Simulation summary

DFT-r2SCAN gives In7P4As2Sb (No. 8) (remark: doubtful: it includes the strain energy of another functional's geometry) a formation enthalpy of -0.35 eV per atom. DFT-r2SCAN gives CsCl-type RuSi (Pm-3m) an average volume per atom of 12.4 Å^3/atom. DFT-PBEsol gives NaAg2 (No. 227) (at 2.5 GPa) a calculated bandgap energy of 0.00 eV. Experiment gives NaAg2 (Fd-3m) at ambient pressure a band gap of 0 eV (a metal, no gap). MACE-MPA-0 (machine-learned potential) gives KTi2CP (No. 99) (remark: without LO-TO splitting) a highest Γ-point phonon frequency of 411 cm⁻¹. rSCAN gives Hf2SnO6 (C2) an average volume per atom of 23.0 Å^3/atom. PBE+U predicts that Li4V3GaO8 (No. 12) has a largest on-site spin moment of 1.860 Bohr magnetons. r2SCAN+rVV10 predicts that PNiSe3 (No. 12) (at 4.5 GPa) has an average volume per atom of 18.8 Å^3/atom. HSEsol gives alpha-Si3N4 (at 6 GPa) a calculated bandgap energy of 6.01 eV. Measurements on Si3N4 (P31c) at ambient pressure find an optical gap of 5.6 eV (powder, diffuse reflectance edge). r2SCAN+D3(BJ) predicts that InGaSeTe (No. 187) has an a-axis lattice constant of 4.047 Å, a cell length c of 16.97 Å, a mass per unit volume of 5.399 g/cm^3 and a mean nearest-neighbor separation of 2.595 Å. DFT-PBE predicts that L12 Ni3Mn (Pm-3m) (remark: doubtful) has a mean Fermi velocity ⟨vF⟩ of 2.374 10⁵ m/s. DFT (LDA) gives SrNbO3 (No. 127) (+0.8% uniaxial strain along [001]) an average volume per atom of 12.6 Å^3/atom. Measurements on unstrained SrNbO3 (Pnma) find a volume of 13.07 Å³/atom (diffraction). SCAN gives HfSe2 (No. 194) (remark: doubtful: it includes the strain energy of another functional's geometry) a total energy relative to the octahedrally coordinated 1T polytype of 191.7 meV/atom. PBEsol0 predicts that YSc2N3 (P-3m1) (remark: doubtful: the step to a band edge, which was taken from another method's bands, may not hold here) has a calculated lowest direct bandgap of 2.440 eV. MACE-MPA-0 (machine-learned potential) gives SrMg2As2 (P-3m1) an average volume per atom of 25.4 Å^3/atom. PET-MAD-S 1.6+D3(BJ) (machine-learned potential) predicts that Cu2Ti3TeP6O24 (No. 146) (-1.5% biaxial strain in the (0001) plane) has an E_strain of 2.525 meV/atom and a mean in-plane stress σ∥ (positive = tensile) of -2.002 GPa. r2SCAN+D3(BJ) predicts that GeHfO4 (No. 186) has a calculated lowest direct bandgap of 5.199 eV. DFT-PBEsol predicts that MgZnAsF (P-6m2) has a formation enthalpy of -1.23 eV per atom. PET-OMat-S (machine-learned potential) gives LiSi2N3 (No. 36) (+1.12% shear strain between [100] and [001]) an E_strain of 0.419 meV/atom and a shear stress of 1.189 GPa. DFT-PBE gives SnSe2 (No. 137) (on the lattice of ZrSe2) a density of states N(E) averaged over approximately EF ± 0.2 eV of 0.443 states/eV per atom. DFT-PBE predicts that Na2CO3 (No. 12) (+0.75% biaxial strain in the (001) plane) has a minimum optical phonon frequency ω_min at the Γ point (imaginary modes negative) of -82.26 cm⁻¹, a ⟨ε∞⟩ of 2.322 and a static refractive index n(0) averaged over directions of 1.524. Experiment gives unstrained Na2CO3 (C2/m) a refractive index of 1.535 (powder). SevenNet-l3i5+D3(BJ) (machine-learned potential) gives rock-salt CdS a ΔE relative to the WZ phase of 45.13 meV/atom. r2SCAN+rVV10 gives pyrochlore Lu2Hf2O7 (Fd-3m) an average volume per atom of 12.5 Å^3/atom. DFT-PBEsol predicts that rhombohedral perovskite CsGeBr3 has an elastic tensor component C33 of 21.81 GPa, an elastic tensor component C44 of 11.69 GPa, a Poisson's ratio νH in the Hill approximation of 0.206, a polycrystalline P-wave velocity of 2.584 km s⁻¹, a polycrystalline shear wave velocity of 1.572 km s⁻¹ and a Debye temperature ΘD from the average sound velocity of 161.3 K. DFT-PBE predicts that SmCoIn (No. 62) has an average volume per atom of 20.9 Å^3/atom.